When TiNiGe (Pnma) ((001) biaxial strain, ε = +1.5%) is calculated with PET-OMat-S+D3(BJ) (machine-learned potential), the volume is 13.7 Å³ per atom.

When Be2CuGaTe4 (I-42m) is calculated with DFT (r2SCAN), the volume is 24.9 Å³ per atom.

Experiment gives Pd2Si (P-62m) a volume of 13.94 Å³/atom (diffraction). When Pd2Si (Immm) is calculated with hybrid DFT (HSE06), the volume is 13.9 Å³ per atom.

When In3Sn2PbSb3 (R3) is calculated with hybrid DFT (HSE06), the volume is 29.8 Å³ per atom.

We ran DFT (PBEsol) on n = 3 Ruddlesden–Popper Sr4Ti3O10 ((110) biaxial strain, ε = +0.8%) and found that its volume is 12.6 Å³ per atom.

We ran DFT (PBEsol) on YSc4GaN6 (P-3m1) and found that its volume is 11.4 Å³ per atom.

When ZrWS2Te2 (P3m1) is calculated with rVV10, the volume is 24.5 Å³ per atom.

When Cs2PdPt2Se4 (Fmmm) is calculated with DFT (PBEsol), the volume is 28.6 Å³ per atom.

We ran hybrid DFT (HSE06) on CoFe8 (I4/mmm) and found that its volume is 9.9 Å³ per atom.

When GaAl2N3 (I4/mmm) (5 GPa) is calculated with DFT (PBEsol), the volume is 8.5 Å³ per atom.

Experiment gives unstrained Ti3Cu4 (I4/mmm) a volume of 13.86 Å³/atom (diffraction). When Ti3Cu4 (I4/mmm) ((001) biaxial strain, ε = -1%) is calculated with PET-OMat-S (machine-learned potential), the volume is 13.8 Å³ per atom.

In the lab, unstrained BiVO4 (Pbcn) shows a volume of 13.46 Å³/atom (diffraction). When tetragonal scheelite BiVO4 ((001) biaxial strain, ε = +2%) is calculated with DFT (r2SCAN), the volume is 12.9 Å³ per atom.